DFT results

We ran DD-RSH-CAM on C20H17N3O3 in No. 1 (at 4 GPa) and found that its theoretical energy band gap is 5.29 eV.

We ran r2SCAN meta-GGA on GeSc2S4 in Cmme and found that its harmonic mean of the directional hole effective masses is 0.261 m_0.

We ran DFT-LDA on Bi3AsTe6 in No. 160 (remark: doubtful: it includes the strain energy of another functional's geometry) and found that its ΔH_f is -0.15 eV atom⁻¹.

We ran rev-vdW-DF2 on GePBr in No. 186 (at 1 GPa) and found that its wavenumber of the lowest-lying optical phonon at the Brillouin zone centre (negative if imaginary) is -57.13 cm⁻¹.

When Bi2VZr3Hf3 in No. 189 is calculated with PBEsol+DMFT, the largest long-lived d-shell local moment in the paramagnetic state is 0.316 Bohr magnetons, the max. instantaneous d moment is 1.906 Bohr magnetons and the QP mass enhancement is 1.079.

When MgAl2O4 in Cmcm is calculated with DFT-LDA, the atomic volume is 8.3 Å³/atom. In experiments on MgAl2O4 (Fd-3m), the volume is 9.45 Å³/atom (diffraction).

When Np (neptunium) in No. 129 (+3.6% (001) biaxial strain, out-of-plane dimension fixed) is calculated with SOGGA11, the wavenumber of the lowest-lying optical phonon at the Brillouin zone centre (negative if imaginary) is 56.07 cm⁻¹.

When Cu2SrSiTe4 in No. 23 is calculated with DFT (PBEsol), the ΔH_f is -0.38 eV atom⁻¹.

When CuTi2Hf in No. 123 is calculated with HSE06 hybrid DFT, the theoretical energy band gap is 0.00 eV.

When RuScHf in No. 47 (uniaxially strained by +0.75% along [010]) is calculated with r2SCAN meta-GGA, the density of states within about 0.4 eV of the Fermi energy is 0.757 states/eV per atom, the strain energy per atom is 0.423 meV per atom and the uniaxial stress (tension positive) is 1.061 GPa.

When IrTi3N in No. 221 is calculated with DFT (PBEsol), the ρ is 8.805 g/cm^3, the avg. NN distance r_NN is 2.188 Å, the lattice parameter along the a axis is 4.041 Å and the average Ti-site bond length (2 nearest neighbors) is 2.020 Å.

We ran PET-OMAD-S (machine-learned potential) on Hf2Nb2WC5 in R3m (R3m order with 10% unlike pairs) and found that its ΔH_f is -0.64 eV atom⁻¹.

We ran DFT (PBEsol) on LiTaO3 (lithium metatantalate) in No. 227 and found that its harmonic mean of the directional hole effective masses is 1.250 m_0.

When K2NiF4-type NiLa2O4 (+1% (001) biaxial strain) is calculated with r2SCAN meta-GGA, the density of states within about 0.2 eV of the Fermi energy is 0.020 states/eV per atom, the largest on-site spin moment is 1.666 Bohr magnetons, the strain energy per atom is 1.713 meV per atom and the average in-plane stress (tensile positive) is 2.448 GPa. In the lab, unstrained NiLa2O4 (P42/ncm) shows an ordered moment of 1.7 μB (for Ni, roughly).

We ran rVV10 on Sn2Se3 (tin sesquiselenide) in No. 166 and found that its bulk modulus B_0 is 41 GPa.

When PtZrS4 in No. 10 (uniaxially strained by +1% along [001]) is calculated with r2SCAN+D3(BJ), the strain energy per atom is 0.576 meV per atom and the uniaxial stress (tension positive) is 0.895 GPa.

We ran HSE06 hybrid DFT on Au4Pt2Ca in No. 139 (uniaxially strained by -2.4% along [110]) and found that its atomic volume is 18.5 Å³/atom.

We ran r2SCAN meta-GGA on Al3W in No. 139 and found that its ΔH_f is -0.13 eV atom⁻¹.

We ran r2SCAN+rVV10 on ScInGaTiO6 in R3 and found that its atomic volume is 11.1 Å³/atom.

We ran HSE06 hybrid DFT on GaNi2BiO6 in No. 146 (-3.6% (11-20) biaxial strain) and found that its atomic volume is 10.2 Å³/atom.

We ran r2SCAN+rVV10 on LiNi5P in No. 123 (uniaxial [110] strain of +4.5%, laterally clamped) and found that its density of states within about 0.2 eV of the Fermi energy is 0.834 states/eV per atom, its spin polarisation near the Fermi level is -56.95 %, its largest on-site spin moment is 0.547 Bohr magnetons, its strain energy per atom is 17.81 meV per atom and its uniaxial stress (tension positive) is 10.96 GPa.

We ran MACE-MPA-0 (machine-learned potential) on InNiSr in No. 62 (remark: without LO-TO splitting) and found that its highest optical phonon frequency at Γ is 140 cm⁻¹.

When In4Al8Fe9 in No. 1 (+2.25% (100) biaxial strain) is calculated with r2SCAN meta-GGA (remark: doubtful), the strain energy per atom is 9.011 meV per atom and the average in-plane stress (tensile positive) is 3.961 GPa.

We ran PBEsol+SOC on Zn2Pu in No. 227 and found that its net magnetization is 1.64 μB/atom.